First-principles data

BaZn2Al (R3m), (11-20) surface, 6.5 Å film by DFT (r2SCAN) → surface energy 0.67 J/m2
CaZnIn5 (P4/mmm), Sn replacing Zn, substituted fraction x = 1/4 by hybrid DFT (HSE06) → substitution energy 0.47 eV
K4RuN6O12 (R-3) by DFT (r2SCAN) → lattice constant a 7.413 Å, lattice constant c 22.35 Å [experiment: a = 7.567, c = 22.206 Å (diffraction)]
Tl2HfCl4IBr (Cm) by PET-OMat-S (machine-learned potential) (remark: doubtful: it relaxed to a cell whose proportions differ from the given one's by over 8%) → formation energy -1.55 eV/atom
ordered Zr0.5Ti0.5Si2(100) surface (Pmma), 7.2-Å-thick slab by DFT (LDA) → density of states within about 0.2 eV of the Fermi level 0.423 states/eV per atom
Nb2Mn3Rh (P63/mmc), Ru replacing Rh, substituted fraction x = 1/6 by DFT (r2SCAN) → lattice constant a 4.752 Å, lattice constant c 8.283 Å, mean distance from the doped site to its 12 nearest neighbours 2.667 Å, change in volume per atom 0.001 %
GdY2Zn6Al6 (Fmmm) by MACE-MPA-0 (machine-learned potential) → transverse speed of sound in a polycrystal 3.110 km/s, elastic Debye temperature 387.2 K
TaSn2 (P3212), Pb replacing Sn, substituted fraction x = 1/18 by hybrid DFT (HSE06) (remark: doubtful: it includes the strain energy of another functional's geometry) → substitution energy 0.82 eV